Simulation summary

Calculations on trigonal SbS (space group P-3m1, No. 164) with r2SCAN+rVV10 yield a computed electronic band gap of 0.0 eV. With PBEsol+DMFT, we obtain for monoclinic NiTi2S4 (space group C2/m, No. 12) (at 2 GPa) a computed electronic band gap of 0.0 eV. Calculations on cubic Br (space group I-43m, No. 217) with rVV10 yield a computed electronic band gap of 0.8 eV. With HSE06, we obtain for monoclinic Ni2BC (space group Cc, No. 9) a computed electronic band gap of 0.0 eV. Calculations on CdHg7Te8 (space group C2/m) (at 0.5 GPa) with PBEsol yield a computed electronic band gap of 0.0 eV. With mTASK, we obtain for trigonal SrFeCr2O8 (space group P-3m1, No. 164) (+2% uniaxial strain along [11-20]) a computed electronic band gap of 0.0 eV. Calculations on monoclinic ordered GaSb0.25As0.75 (space group Cm, No. 8) (+3% uniaxial strain along [001]) with HSE06 yield a computed electronic band gap of 0.3 eV. In the lab, GaSb0.25As0.75 (alloy, F-43m) shows a band gap of 1.08 eV (film, 300 K, photoemission). With r2SCAN+rVV10, we obtain for tetragonal ZnCoSe2 (space group P-4m2, No. 115) (remark: not the ground state) a computed electronic band gap of 0.0 eV. With LDA, we obtain for Ca8Co (space group Fm-3m) (-1.5% uniaxial strain along [110]) a computed electronic band gap of 0.0 eV. With optB86b-vdW, we obtain for cubic TiCo5 (space group F-43m, No. 216) (on the lattice of HfCo5) (remark: doubtful) a computed electronic band gap of 0.0 eV. With HSE06, we obtain for La2Hf2O7 (space group C2/m) a computed electronic band gap of 5.7 eV. Measurements on La2Hf2O7 (pyrochlore, Fd-3m) find an optical gap of 5.55 eV (film, indirect, annealed at 950 C, transmittance Tauc plot). With HSE06, we obtain for InCuTiCl6 (space group P312) (+0.75% biaxial strain in the (0001) plane) a computed electronic band gap of 1.4 eV. Calculations on MgCoPt2B (space group P4/mmm) (on the lattice of MgCoNi2B) with MGGAC yield a computed electronic band gap of 0.0 eV. With LDA, we obtain for monoclinic Sr2CrSbO6 (space group C2/m, No. 12) (spins up-up-down) a computed electronic band gap of 0.3 eV. With PBEsol, we obtain for Mg2AgF5 (space group Cmcm) a computed electronic band gap of 2.1 eV. Calculations on tetradymite-type Sb2SeTe2 (space group R-3m) (+1.8% shear strain between [1-100] and [0001]) with HSE06+D3 yield a computed electronic band gap of 0.3 eV. Experiment gives unstrained Sb2SeTe2 (R-3m) a band gap of 0.34 eV (296 K, optical transmission). Calculations on triclinic Sc2Si4O11 (space group P-1, No. 2) (+1.6% uniaxial strain along [100], other dimensions held) with DSH yield a computed electronic band gap of 8.4 eV. Calculations on rhombohedral YPo (space group R-3m, No. 166) with PBEsol yield a computed electronic band gap of 0.0 eV. Calculations on trigonal BaFeS2O8 (space group P-3m1, No. 164) (+1.5% uniaxial strain along [0001], other dimensions held) with HSE06 yield a computed electronic band gap of 3.9 eV. With HSE06, we obtain for hexagonal ZnTe (space group P6422, No. 181) (-2.4% biaxial strain in the (11-20) plane) a computed electronic band gap of 1.2 eV. Measurements on unstrained ZnTe (F-43m) find a band gap of 2.39 eV (2 K). With rev-vdW-DF2, we obtain for Hf2ZrSe4Te2 (space group P-3m1) (+1.5% biaxial strain in the (0001) plane) a computed electronic band gap of 0.0 eV. Calculations on orthorhombic RuBi2 (space group Pnnm, No. 58) with HSE06 (remark: doubtful) yield a computed electronic band gap of 0.3 eV. With PBEsol+DMFT, we obtain for monoclinic WTiS4 (space group Cm, No. 8) a computed electronic band gap of 0.0 eV. Calculations on trigonal ordered MoS0.5Se1.5 (space group P3m1, No. 156) (+1.5% biaxial strain in the (0001) plane) with GW (G0W0@PBE) yield a computed electronic band gap of 0.9 eV. Calculations on C10Br8 (space group P21/c) with PBEsol+D3(BJ) yield a computed electronic band gap of 1.8 eV. With HSE06+D3, we obtain for monoclinic La2In2SeS5 (space group Cm, No. 8) a computed electronic band gap of 1.2 eV. Calculations on PdPt4 (space group C2/m) (at 12 GPa) with LDA yield a computed electronic band gap of 0.0 eV. Calculations on La2Mo2C3 (space group C2/m) with AM05 yield a computed electronic band gap of 0.0 eV. Calculations on KAgC2N2 (space group R-3m) (-2% uniaxial strain along [1-100]) with DD-RSH-CAM yield a computed electronic band gap of 7.1 eV. Calculations on Re3Fe7Ni2Pd2 (space group P4mm) (on the lattice of Mn3Fe7Ni2Pd2) with HSE06 yield a computed electronic band gap of 0.0 eV. Calculations on hexagonal Co6TiSi4 (space group P-6m2, No. 187) (at 8 GPa) with WC yield a computed electronic band gap of 0.0 eV. With r2SCAN, we obtain for MnP-type PdGe (space group Pnma, No. 62) (at 2.5 GPa) a computed electronic band gap of 0.0 eV.